At the PET-OMAD-S (machine-learned potential) level, AlGaTeSe<sub>4</sub> in I-4, No. 82 shows a bulk modulus B<sub>0</sub> of 24 GPa.
According to r2SCAN+D3(BJ), wurtzite GaP in P63mc has a calculated width of the largest electronic gap close to E<sub>F</sub> of 1.767 eV and a calculated HOMO-LUMO gap of 1.767 eV. When GaP (P63mc) is measured, the band gap is 2.19 eV (nanostructure, film, 10 K, photoluminescence excitation).